Calculated properties

trigonal Cs₂Ni₂Ge₂O₇ (space group P3̄1m, #162) / PBE+U / largest spin moment on one atom: 1.810 μB
triclinic manganese iron molybdenum oxide (Mn₂FeMoO₆) (space group P1, #1) / r²SCAN / largest spin moment on one atom: 4.460 μB [lab value: Mn2FeMoO6 (R3): ordered moment = 4 μB (for Mn, 10 K, powder neutron diffraction)]